| Formula | Space group | Method | Average volume per atom [Å^3/atom] | expt. |
|---|---|---|---|---|
| Pb3CdTe4 | R-3m | r2SCAN | 33 | - |
| GaAlPt12Hf2 | I4/mmm | TM | 15 | - |
| InS | R-3m | r2SCAN+D3(BJ)-ATM+SOC | 27 | InS (Pnnm): volume = 23.29 Å³/atom (diffraction) |
| AuPtNi3Sc | R3m | HSE06 | 14 | - |